DFT results

HSE12s run on VInSbF6 in P3, +2% biaxial strain in the (0001) plane, other dimensions held finished: net magnetic moment = 0.33 μB/atom
PET-OMAD-S (machine-learned potential) run on rhombohedral BeCd3S3Te in R3m finished: volume = 23.7 Å³/atom
vdW-DF-C09 run on monoclinic As3Au4Ba2Ca2P in Cm (remark: doubtful: it includes the strain energy of another functional's geometry) finished: energy of mixing from BaCaAu2As2 and BaCaAu2P2 in the P-3m1 structure = 2.023 meV/atom
HSE06 run on tetragonal BaMgSe4Zr in P4/nbm, +2.4% biaxial strain in the (001) plane, other dimensions held finished: lowest optical phonon at the zone centre (negative if imaginary) = 37.12 cm⁻¹
SevenNet-l3i5 (machine-learned potential) run on cubic Cu2MgSc in Fm-3m finished: formation energy = -0.23 eV/atom
r²SCAN run on rhombohedral As2SiZn in R3m, at 4.5 GPa finished: volume = 20.6 Å³/atom
r²SCAN run on Be2Ti in P6/mmm finished: density = 3.211 g/cm³, mean distance to the nearest neighbour = 2.283 Å, lattice constant a = 3.701 Å, lattice constant c = 2.872 Å, mean distance from the Ti site to its 12 nearest neighbours = 2.575 Å; vs measured: Be2Ti (Fd-3m): density = 3.21 g/cm³ (powder, pycnometry)
HSE06 run on rhombohedral Al3As2InSb2 in R3m finished: calculated smallest direct gap = 1.098 eV, hole mass (harmonic mean over directions) = 0.200 m_e, shear modulus (Hill average) = 34.03 GPa, Young's modulus (Hill average) = 85.91 GPa, elastic constant C11 = 111.0 GPa, elastic constant C12 = 37.14 GPa
MACE-MPA-0 (machine-learned potential) run on β-N4Si3, -1.5% uniaxial strain along [11-20] finished: energy relative to the unstrained cell = 2.461 meV/atom, uniaxial stress, positive in tension = -4.926 GPa
SevenNet-l3i5 (machine-learned potential) run on cubic Ni3W in Pm-3n (remark: without LO-TO splitting) finished: highest zone-center phonon frequency = 392 cm-1
LDA run on trigonal BaNa2O2 in P-3m1 finished: mean electron effective mass = 0.35 m_e
mBEEF run on CSZr2 MAX phase in P6_3/mmc, +3% biaxial strain in the (10-10) plane finished: density of states within about 0.2 eV of the Fermi level = 0.210 states/eV per atom
HSE06 run on beta-As2Co2O7 in C2/m, at 10 GPa finished: volume = 11.1 Å³/atom; vs measured: As2Co2O7 (P-1) at ambient pressure: volume = 11.81 Å³/atom (295 K, diffraction)
PBEsol+SOC run on cubic AuPdZr2 in Fm-3m finished: density of states within about 0.2 eV of the Fermi level = 1.173 states/eV per atom
MACE-MPA-0 (machine-learned potential) run on rhombohedral GaHK in R-3m finished: volume = 21.8 Å³/atom
PBEsol run on L12 Fe3Ge, -3% uniaxial strain along [111], other dimensions held finished: calculated band gap = 0.00 eV
r²SCAN+rVV10 run on trigonal AgH6NaPt in P312 finished: volume = 11.0 Å³/atom
HSE06 run on tetragonal GaN3Sc2 in I4/mmm, at 9 GPa finished: calculated band gap = 1.43 eV
r²SCAN run on delta-NbNi3, +0.8% biaxial strain in the (010) plane finished: density of states within about 0.2 eV of the Fermi level = 0.625 states/eV per atom, energy relative to the unstrained cell = 2.003 meV/atom, mean in-plane stress, positive in tension = 3.289 GPa
HSE06 run on tetragonal Al2S2Te in I4_1md finished: calculated band gap = 3.56 eV
RPA@r²SCAN run on hexagonal CNb2Zn in P6_3/mmc finished: formation energy = -0.44 eV/atom
r²SCAN run on monoclinic Cl4MoOTl in C2, +1.5% biaxial strain in the (100) plane, other dimensions held finished: net magnetic moment = 0.14 μB/atom
PET-MAD-S 1.6 (machine-learned potential) run on rhombohedral CMgN2 in R-3m, +2% biaxial strain in the (11-20) plane finished: energy relative to the unstrained cell = 7.425 meV/atom, mean in-plane stress, positive in tension = 5.325 GPa
HSE06 run on Ca2LaTaO6 in R-3, at 20 GPa finished: calculated band gap = 5.28 eV
HSE06+D3(BJ) run on TiSnTaSe6 in P3m1, -2% biaxial strain in the (10-10) plane finished: density of states within about 0.2 eV of the Fermi level = 0.235 states/eV per atom, energy relative to the unstrained cell = 6.241 meV/atom, mean in-plane stress, positive in tension = -2.424 GPa
rev-vdW-DF2 run on hexagonal P3W2 in P-6m2 finished: density of states within about 0.2 eV of the Fermi level = 0.247 states/eV per atom
PET-OMAD-S (machine-learned potential) run on tetragonal BrSbZn2 in P-4m2 finished: formation energy = -0.30 eV/atom
rev-vdW-DF2 run on orthorhombic Cd2O4Sn in Imma, on the lattice of Mg2SnO4 finished: calculated band gap = 0.57 eV
SCAN+rVV10 run on rhombohedral CdIn2O6Pb in R3 finished: formation energy = -1.51 eV/atom
PET-MAD-S 1.6 (machine-learned potential) run on CsK3Se2 in P-4m2 (remark: without LO-TO splitting) finished: highest zone-center phonon frequency = 138 cm-1
HSE06 run on cubic CsRbTeZn in F-43m finished: calculated band gap = 2.38 eV
HSE06 run on tetragonal AlO4Ta in I4_1md finished: density = 7.317 g/cm³, mean distance to the nearest neighbour = 1.901 Å, lattice constant a = 6.466 Å, lattice constant c = 5.904 Å, mean distance from Ta to its 6 nearest neighbours = 1.979 Å; vs measured: AlO4Ta (alumotantite, Pbcn): density = 7.47 g/cm³